DFT results

## Na3BN2 (I4/mmm)
HSE06 results
atomic volume: 14.1 Å³ per atom
experiment: Na3BN2 (P21/c): volume = 13.87 Å³/atom (diffraction)